Computed values

optB88-vdW gives a sheet of In2SeS (+1% biaxial strain in its plane) an electron effective mass of 0.21 m0. As measured, ZnCr2Se4 (Fd-3m) has a saturation moment per atom of 0.8571 μB (spinel, 2 K, magnetisation). DFT (PBE) predicts that spinel ZnCr2Se4 has a magnetization M of 0.86 μ_B/atom. PET-OMat-S (machine-learned potential) gives CdCo3O4 (Pm-3m) (remark: not the ground state) a longitudinal wave speed cL in a polycrystal of 5.870 km s⁻¹, a speed of sound (shear waves, polycrystal) of 2.958 km s⁻¹ and a Debye temperature derived from elastic moduli of 443.3 K. DFT (PBE) gives W3AlC2 (P63/mmc) a crystal density of 13.22 g/cm^3, an average nearest-neighbor distance of 2.246 Å, a unit-cell parameter a of 3.060 Å, a unit cell dimension c of 18.66 Å and a mean radius of the first coordination shell around the tungsten site of 2.154 Å.